| compound | space group | system | method | remark | result | lab value |
|---|---|---|---|---|---|---|
| Sn | Pm-3m | started as R-3m | DFT-r2SCAN | - | average volume per atom 29 Å3/atom | Sn (I41/amd): volume = 27.06 Å³/atom (298 K, diffraction) |
| germanium monosulfide (GeS) | - | two-dimensional crystal, +3% biaxial strain in its plane | DFT-PBE | - | mean nearest-neighbour (NN) spacing 2.417 Å; thickness d from the bottommost to the topmost atom 2.546 Å; min. Ge–1NN distance 2.417 Å; d_max from Ge to its first coordination shell 2.495 Å | - |
| NiCu2Zn | P4/mmm | at 4 GPa | DFT-PBE | - | lattice constant a 3.575 Å; unit-cell edge length c 3.675 Å; theoretical density 8.881 g/cc; mean nearest-neighbour (NN) spacing 2.528 Å; min. Ni–1NN distance 2.528 Å; d_max from Ni to its first coordination shell 2.563 Å | NiCu2Zn (P4/mmm) at ambient pressure: a = 3.635, c = 3.635 Å (diffraction) |
| AlB2-type scandium diboride | - | at 3 GPa | DFT-r2SCAN | - | average volume per atom 10 Å3/atom | ScB2 (P6/mmm) at ambient pressure: volume = 10.08 Å³/atom (diffraction) |
| NiCoC2O6 | R-3 | +1.6% biaxial strain in the (10-10) plane, other dimensions held | PET-OMat-S (machine-learned potential) | - | energy relative to the unstrained structure 4.058 meV/atom; average in-plane normal stress (+ tensile, − compressive) 4.100 GPa | - |
| AlCuNiCo | I-4m2 | - | DFT (LDA) | doubtful: it includes the strain energy of another functional's geometry | ΔE_f -0.2 eV per atom | - |
| In3Ga4P7 | R3m | - | PET-OMat-S (machine-learned potential) | - | Hill shear modulus 38.21 GPa; modulus of elasticity (Hill average) 96.10 GPa; elastic stiffness coefficient c11 120.7 GPa; elastic stiffness coefficient c12 39.61 GPa; elastic stiffness coefficient c13 33.38 GPa; elastic stiffness coefficient c33 140.7 GPa | - |
| ordered CdSe0.5Te0.5 | R3m | - | PET-MAD-S 1.6+D3(BJ) (machine-learned potential) | - | average volume per atom 31 Å3/atom | - |
| yttrium indium oxide (YInO3) | R32 | - | DFT-PBE | - | effective mass of electrons 0.33 m_0 | - |
| diplatinum silicide (Pt2Si) | Pnma | - | PET-OMat-S (machine-learned potential) | - | ΔE_f -0.6 eV per atom | Pt2Si (I4/mmm): formation enthalpy = -213 kJ/mol (298 K) |
| GaInO3 | P63/mmc | - | DFT-PBE | - | average volume per atom 12 Å3/atom | volume = 11.42 Å³/atom (diffraction) |
| NiClI | - | two-dimensional crystal | LAK | doubtful | ionisation energy 5.2 eV | - |
| ordered Mg0.25Zn0.75Se | Cm | - | PBE+D3(BJ) | - | effective mass of electrons 0.11 m_0 | - |
| hexagonal Mg2Ni | P6222 | +2.4% biaxial strain in the (10-10) plane, other dimensions held | revPBE | - | DOS near E_F (about ±0.4 eV) 0.543 states/eV per atom | - |
| NbVO4 | Pmma | spins ferromagnetic | DFT-PBEsol | - | lattice constant a 3.894 Å; unit-cell edge length b 6.130 Å; unit-cell edge length c 8.837 Å; theoretical density 3.272 g/cc; mean nearest-neighbour (NN) spacing 1.858 Å | - |
| Na6VO5 | Cmcm | - | PBE+U | - | lattice constant a 10.38 Å; unit-cell edge length b 5.634 Å; unit-cell edge length c 10.64 Å | - |
| CuAuCs2O2 | C2/m | - | DFT-PBEsol | - | compression modulus 20 GPa | - |
| ordered InP0.8As0.2 | R3m | - | GFN1-xTB (tight binding) | without LO-TO splitting | highest phonon wavenumber at q = 0 (without LO–TO splitting) 349 cm^-1 | - |
| PbCsCl2Br perovskite | P4/mmm | -3% uniaxial strain along [100] | DFT-PBEsol | - | average volume per atom 36 Å3/atom | - |
| tetragonal rutile vanadium dioxide | - | +2.4% biaxial strain in the (001) plane | WC | - | DOS near E_F (about ±0.2 eV) 0.542 states/eV per atom; DOS spin polarization near E_F 94.22 %; largest local magnetic moment (spin contribution) 1.042 μB | - |
| gallium arsenide (GaAs) | - | two-dimensional crystal | DFT-PBE | doubtful | DOS near E_F (about ±0.2 eV) 0.096 states/eV per atom | - |
| ordered WSe1.75Te0.25 | Cm | - | PET-OMat-S+D3(BJ) (machine-learned potential) | - | Hill shear modulus 35.12 GPa; modulus of elasticity (Hill average) 86.59 GPa; Poisson's ratio ν_H in the Hill approximation 0.233 | - |
| Co3PtSiS2 | R-3m | - | PET-OMat-S (machine-learned potential) | - | average volume per atom 13 Å3/atom | - |
| ordered Ge0.625Si0.375 | P3m1 | +1.2% biaxial strain in the (0001) plane | GFN1-xTB (tight binding) | - | energy relative to the unstrained structure 3.193 meV/atom; average in-plane normal stress (+ tensile, − compressive) 1.804 GPa | - |